First-principles data

[PBE+D3(BJ)] ordered In0.5Ga0.5Se (space group R3m), (0001) plane strained biaxially by +2%: min. optical phonon freq. at Γ (imag. as negative) = 45.57 cm-1
[DFT-PBEsol] Cu2SnO3 (space group Cc) (remark: doubtful: the gap is so narrow that the bands may be inverted): electron band mass = 2.65 m_0
[DFT-PBEsol] Ga2AlP3 (space group I-4m2), -1.5% biaxial strain in the (001) plane: ε⊥ (normal to the (001) plane) = 1.400 %
[CHGNet 0.3.0 (machine-learned potential)] Heusler YbAu2In, (111) plane strained biaxially by +0.75%: E_strained − E_unstrained = 0.211 meV atom⁻¹, average of the two in-plane principal stresses (tension taken as positive) = 0.157 GPa
[PET-OMAD-S (machine-learned potential)] NiAs-type BeTe: average volume per atom = 18.7 Å³/atom
[LAK] Sr3Zr2O7 (space group I4/mmm): hole effective mass (harmonic mean over directions) = 1.451 m_0
[DFT-PBEsol] MgZnSe2 (space group R3m): formation energy = -0.92 eV per atom
[PET-OMAD-S (machine-learned potential)] Y6ScAlN8 (space group C2/m): formation energy = -1.74 eV per atom
[DFT (LDA)] ZnPbF6 (space group P4/mmm) (remark: doubtful): DOS within ~0.2 eV of EF = 0.325 states/eV per atom
[DFT-PBEsol] K2Sb2ZrS6 (space group P-3): average volume per atom = 26.5 Å³/atom
[DFT-PBE] ZrTiNb2Si4 (space group Pmm2): DOS within ~0.2 eV of EF = 0.488 states/eV per atom
[DFT-PBEsol] ordered Sc0.25In0.75N (space group P3m1), (0001) plane strained biaxially by +0.8%: ε⊥ (normal to the (0001) plane) = -0.845 %
[DFT-PBEsol] ScAl2 (space group Fd-3m), lattice fixed to that of YAl2: DOS within ~0.2 eV of EF = 0.638 states/eV per atom
[DFT-PBEsol] CaBaHfZrO6 (space group Pm), [100] axis strained by +3%, remaining dimensions unchanged: electron band mass = 0.73 m_0
[DFT-PBEsol] AlAs (space group Pa-3): bulk modulus B = 72 GPa [measured: AlAs (F-43m): bulk modulus = 75.3 GPa]
[PET-OMat-S (machine-learned potential)] LaAl2P (space group P6222): average volume per atom = 21.8 Å³/atom
[PET-OMat-S (machine-learned potential)] ScSb (space group P63/mmc): formation energy = -0.73 eV per atom [measured: ScSb (Fm-3m): formation enthalpy = -224 kJ/mol (298 K, direct synthesis calorimetry)]
[DFT (r2SCAN)] ordered GaP0.25As0.75 (space group Pmm2) (remark: doubtful: it includes the strain energy of another functional's geometry): formation energy = -0.46 eV per atom
[DFT-PBEsol] D0a TaNi3, uniaxial strain ∥ [001]: -3.6%: DOS within ~0.2 eV of EF = 0.618 states/eV per atom, E_strained − E_unstrained = 14.74 meV atom⁻¹, σ (uniaxial, tension positive) = -11.07 GPa
[LAK] ordered TiSi0.75Ge0.25 (space group P2/m): DOS within ~0.2 eV of EF = 0.465 states/eV per atom
[MACE-MPA-0 (machine-learned potential)] Ba3LaBi2 (space group Immm): VRH shear modulus G = 13.95 GPa, VRH-averaged elastic modulus E = 34.83 GPa
[MACE-MPA-0 (machine-learned potential)] FeAg (space group P4/mmm), lattice fixed to that of FePt: bulk modulus B = 189 GPa
[DFT-PBE] PtNi5 (space group P2/m), uniaxial strain ∥ [010]: +0.75%: d_max from Ni to its first coordination shell = 2.625 Å, mean ε_trans = -0.244 %
[LAK] Zr2V3W4Mo (space group Cmm2), uniaxial strain ∥ [010]: +3%: DOS within ~0.2 eV of EF = 0.870 states/eV per atom
[DFT-PBE] B4AlSbAs4 (space group Cm) (remark: doubtful): electron band mass = 0.52 m_0
[PET-OMAD-S (machine-learned potential)] Sr3P2As4I4 (space group P3m1) (remark: doubtful: it relaxed to a cell whose proportions differ from the given one's by over 8%): formation energy = -0.39 eV per atom
[PBE+D3(BJ)] tetragonal Bi2Pd, (001) plane strained biaxially by +2.4%: DOS within ~0.2 eV of EF = 0.387 states/eV per atom, Fermi velocity averaged over the Fermi surface = 8.719 10⁵ m/s, E_strained − E_unstrained = 8.921 meV atom⁻¹, average of the two in-plane principal stresses (tension taken as positive) = 2.461 GPa
[DFT-PBE] β-quartz SiO2, (0001) plane strained biaxially by +2.4%: ε⊥ (normal to the (0001) plane) = -2.922 %
[DFT-PBEsol] SrCaZr2O6 (space group Fm-3m): average volume per atom = 13.9 Å³/atom
[SevenNet-l3i5 (machine-learned potential)] Pb2ZrTiO6 (space group P4/mmm), initialized in the P4/mmm phase: min. optical phonon freq. at Γ (imag. as negative) = -291.5 cm-1
[WC] NaBr2F (space group P4/mmm) (remark: doubtful: the cell is unstable against strain in DFT): elastic constant C11 = 50.69 GPa, elastic constant C12 = -2.56 GPa, elastic constant C13 = 8.00 GPa, elastic constant C33 = 119.5 GPa, elastic constant C44 = -5.90 GPa
[PET-OMAD-S (machine-learned potential)] Pb2SnSe3 (space group P-3m1), pressure: 2 GPa: min. optical phonon freq. at Γ (imag. as negative) = 50.05 cm-1